Calculated properties

Task: estimate the r2SCAN+U+rVV10 result for manganese(II) bromide (MnBr2) (space group No. 164).
Answer: magnetic moment per atom 0.00 μB per atom

Q: What does r2SCAN+U give for Ba3O9Ta2V (space group No. 164)?
A: The magnetic moment per atom is 0.00 μB per atom.

Q: What does r2SCAN+rVV10 give for gadolinium oxybromide (GdOBr) (space group No. 129)?
A: The magnetic moment per atom is 0.00 μB per atom.

Task: estimate the DFT (r2SCAN) result for Cu2O5V (space group No. 58).
Answer: magnetic moment per atom 0.00 μB per atom

Task: estimate the DFT (r2SCAN) result for AgEuFSe (space group No. 129).
Answer: magnetic moment per atom 1.75 μB per atom

Task: estimate the r2SCAN+U result for Fe2Al4Si5O18 (space group Cccm).
Answer: magnetic moment per atom 0.00 μB per atom

Q: What does DFT (r2SCAN) give for FeN2W (space group No. 194)?
A: The magnetic moment per atom is 0.00 μB per atom.

Q: What does DFT (r2SCAN) give for BaRuF6 (space group R-3m)?
A: The magnetic moment per atom is 0.00 μB per atom.

Task: estimate the DFT (r2SCAN) result for hexagonal BaVS3 (space group P63/mmc).
Answer: magnetic moment per atom 0.20 μB per atom

Task: estimate the r2SCAN+U result for CuMn2O8P2 (space group No. 2).
Answer: magnetic moment per atom 0.69 μB per atom

Task: estimate the DFT (r2SCAN) result for CuNa2O7P2 (space group No. 15).
Answer: magnetic moment per atom 0.00 μB per atom

Task: estimate the r2SCAN+U result for ZnScMo3O8 (space group Cc).
Answer: magnetic moment per atom 0.00 μB per atom

Q: What does r2SCAN+U give for CaCrF6Li (space group No. 163)?
A: The magnetic moment per atom is 0.33 μB per atom.

Q: What does r2SCAN+U give for F6GaMo (space group No. 148)?
A: The magnetic moment per atom is 0.38 μB per atom.

Task: estimate the DFT (r2SCAN) result for EuCuSF (space group P4/nmm).
Answer: magnetic moment per atom 1.75 μB per atom

Q: What does DFT (r2SCAN) give for rutile-type ruthenium dioxide?
A: The magnetic moment per atom is 0.00 μB per atom.

Q: What does r2SCAN+U+rVV10 give for VMoO5 (space group P4/n)?
A: The magnetic moment per atom is 0.00 μB per atom.

Q: What does r2SCAN+U give for CoHO5PZn (space group No. 2)?
A: The magnetic moment per atom is 0.00 μB per atom.

Task: estimate the r2SCAN+U result for CaCo3O12V4 (space group No. 1).
Answer: magnetic moment per atom 0.00 μB per atom

Q: What does r2SCAN+U give for Fe2LuO4 (space group No. 6)?
A: The magnetic moment per atom is 0.00 μB per atom.
Experimentally, Fe2LuO4 (charge-ordered layered rhombohedral-derived, R-3m) has a saturation moment per atom of 0.4143 μB (magnetisation).

Task: estimate the DFT (r2SCAN) result for Ge2La6NiS14 (space group No. 143).
Answer: magnetic moment per atom 0.09 μB per atom

Task: estimate the DFT (r2SCAN) result for Sr3ZnIrO6 (space group C2/c).
Answer: magnetic moment per atom 0.09 μB per atom

Task: estimate the r2SCAN+U+rVV10 result for titanium monofluoride (TiF) (space group No. 166).
Answer: magnetic moment per atom 0.00 μB per atom

Task: estimate the r2SCAN+U result for F6FeTi (space group No. 2).
Answer: magnetic moment per atom 0.00 μB per atom